First-principles data

With r2SCAN+rVV10, we obtain for WC-type tantalum monoarsenide a mean atomic volume of 17.2 Å3/atom.

With r²SCAN, we obtain for Fe2Al5Ge3 (P3m1) a mean atomic volume of 16.8 Å3/atom.

Calculations on ZrTiO4 (zirconium titanate) (P-1) with r2SCAN+U yield a mean atomic volume of 12.9 Å3/atom.

Calculations on TcMo3C2 (Pc) with r²SCAN yield a mean atomic volume of 12.2 Å3/atom.

Calculations on FeMn2LaCa2O9 (P-3c1) with r2SCAN+U yield a mean atomic volume of 11.0 Å3/atom.

With r2SCAN+U, we obtain for MnNiAc2O6 (R-3) a mean atomic volume of 12.2 Å3/atom.

With r²SCAN, we obtain for PtTa (Pmma) a mean atomic volume of 16.2 Å3/atom.

With r2SCAN+rVV10, we obtain for In4As2S3 (Cmc2_1) a mean atomic volume of 25.5 Å3/atom.

With r2SCAN+rVV10, we obtain for Pd3Cu2Te4 (R-3m) a mean atomic volume of 20.7 Å3/atom.

With r²SCAN, we obtain for Sc3WN5 (P-1) a mean atomic volume of 12.0 Å3/atom.

With r2SCAN+rVV10, we obtain for Ga2PtSiS6 (P4_2/m) a mean atomic volume of 20.2 Å3/atom.

Calculations on Sn2BeN2 (P2_12_12_1) with r²SCAN yield a mean atomic volume of 15.6 Å3/atom.

Calculations on VMnSrO5 (C2/c) with r2SCAN+U yield a mean atomic volume of 13.0 Å3/atom.

Calculations on Ni2TcB2 (C2/m) with r²SCAN yield a mean atomic volume of 9.2 Å3/atom.

With r2SCAN+rVV10, we obtain for Zn3CrP4 (Pca2_1) a mean atomic volume of 16.6 Å3/atom.

With r²SCAN, we obtain for MoFe3Au3ZnSn (P4mm) a mean atomic volume of 15.9 Å3/atom.

With r²SCAN, we obtain for SnGa2Fe (Cm) a mean atomic volume of 20.6 Å3/atom.

With r2SCAN+rVV10, we obtain for Y2Mn2Te5 (C2/m) a mean atomic volume of 29.8 Å3/atom.

Calculations on Al3Fe2 (I4/mmm) with r²SCAN yield a mean atomic volume of 12.4 Å3/atom.

With r²SCAN, we obtain for CuFeSb (R3m) a mean atomic volume of 17.6 Å3/atom.

Calculations on GaMoB (Cmmm) with r²SCAN yield a mean atomic volume of 13.2 Å3/atom.

Calculations on Ba3Pb2B3O9Cl (C222_1) with r²SCAN yield a mean atomic volume of 16.7 Å3/atom. Measurements on Ba3Pb2B3O9Cl (C2221) find a volume of 16.68 Å³/atom (296 K, diffraction).

Calculations on IrOsTa (Cmcm) with r²SCAN yield a mean atomic volume of 15.2 Å3/atom.

Calculations on RuO3 (P21/c) with r2SCAN+rVV10 yield a mean atomic volume of 11.1 Å3/atom.

Calculations on Sn2CdAs2 (F222) with r2SCAN+rVV10 yield a mean atomic volume of 29.3 Å3/atom.

Calculations on AlTiAs2 (P6_3/mmc) with r2SCAN+rVV10 yield a mean atomic volume of 17.9 Å3/atom.

With r²SCAN, we obtain for NbN2 (niobium dinitride) (P-3m1) a mean atomic volume of 10.7 Å3/atom.

Calculations on Mo2SrO5 (Cm) with r²SCAN yield a mean atomic volume of 12.0 Å3/atom.

Calculations on Bi2GeSe5 (P2_1/c) with r²SCAN yield a mean atomic volume of 31.1 Å3/atom.

Calculations on Bi2As2Se3 (R-3m) with r2SCAN+D4 yield a mean atomic volume of 26.9 Å3/atom.

With r²SCAN, we obtain for MnN (manganese mononitride) (P6_3/mmc) a mean atomic volume of 9.2 Å3/atom.

With r2SCAN+rVV10, we obtain for VLa2Te4 (Pbam) a mean atomic volume of 32.3 Å3/atom.